Calculations on LiCaYMg3N4 [Pc] with HSE06 yield a computed least direct gap of 3.36 eV.
With HSE06, we obtain for VW6O12 [R-3] a computed least direct gap of 1.03 eV.
Calculations on inverse spinel CuGa2O4 [Imma] with HSE06 yield a computed least direct gap of 3.19 eV, a density of 6.20 g/cm³ and an energy above competing phases of 11 meV/atom. As measured, CuGa2O4 (spinel, Fd-3m) has a density of 6.17 g/cm³ (X-ray density).
With HSE06+D3, we obtain for Si2H2S3 [Pnma] a computed least direct gap of 4.76 eV, a density of 1.91 g/cm³ and an energy above competing phases of 46 meV/atom.
Calculations on Ba4Pt2HfTiO12 [R3m] with HSE06 yield a computed least direct gap of 4.12 eV and a computed band gap with spin-orbit coupling of 3.84 eV.
Calculations on AgIn3P2Te2 [P-4m2] with HSE06+D3 yield a computed least direct gap of 0.88 eV, a computed band gap with spin-orbit coupling of 0.72 eV, a density of 5.65 g/cm³ and an energy above competing phases of 24 meV/atom.
Calculations on type-II clathrate Si [Fd-3m] with HSE06 yield a computed least direct gap of 1.98 eV. When Si (diamond structure, Fd-3m) is measured, the smallest direct gap is 3.35 eV (at Gamma point).
Calculations on ZnAl2P2S [Pca2_1] with HSE06 yield a computed least direct gap of 3.20 eV.
With HSE06, we obtain for BaSrTi2O6 [P4/mmm] a computed least direct gap of 3.50 eV. In experiments on BaSrTi2O6 (alloy, Pm-3m), the smallest direct gap is 3.96 eV (film, optical transmittance).
With HSE06, we obtain for Tl3InO6 [Ia-3] a computed least direct gap of 0.86 eV, a computed band gap with spin-orbit coupling of 0.82 eV, a density of 9.62 g/cm³ and an energy above competing phases of 0 meV/atom.
Calculations on Li8HfO6 [R-3] with HSE06 yield a computed least direct gap of 7.42 eV.
Calculations on LiLa3Ta2O8F4 [I4_1/a] with HSE06 yield a computed least direct gap of 6.67 eV.
With HSE06, we obtain for WTeSe [P63mc] a computed least direct gap of 1.67 eV and a computed band gap with spin-orbit coupling of 1.28 eV.
Calculations on Zn4Sb2Te3 [P222_1] with HSE06 yield a computed least direct gap of 1.87 eV and a computed band gap with spin-orbit coupling of 1.61 eV.
With HSE06, we obtain for Ba3Sr(O2)4 [P2/c] a computed least direct gap of 4.08 eV.
With r2SCAN+rVV10, we obtain for Cs3Rb12Ga(BF4)Br9Cl6 [R3m] a computed least direct gap of 4.44 eV.
Calculations on LiBaAgSiO4 [I-4] with HSE06 yield a computed least direct gap of 4.59 eV and a computed band gap with spin-orbit coupling of 3.74 eV.
Calculations on Ge4Te3S [R3m] with HSE06 yield a computed least direct gap of 0.49 eV.
Calculations on Sn2GeO6 [P21/c] with HSE06 yield a computed least direct gap of 2.90 eV and a computed band gap with spin-orbit coupling of 2.91 eV.
Calculations on CsGaSe2 [C2/c] with HSE06 yield a computed least direct gap of 3.49 eV, a computed band gap with spin-orbit coupling of 3.46 eV, a density of 4.16 g/cm³ and an energy above competing phases of -43 meV/atom.
With HSE06, we obtain for beta-Y2Si2O7 [C2/m] a computed least direct gap of 6.62 eV.
Calculations on Rb2BaSiO4 [P2_13] with HSE06 yield a computed least direct gap of 5.57 eV.
Calculations on In8Ga24BiP31 [Cm] with r2SCANh yield a computed least direct gap of 1.89 eV, a computed band gap with spin-orbit coupling of 1.78 eV, a density of 4.49 g/cm³ and an energy above competing phases of 39 meV/atom.
With HSE06, we obtain for ScZnPO [R-3m] a computed least direct gap of 1.65 eV.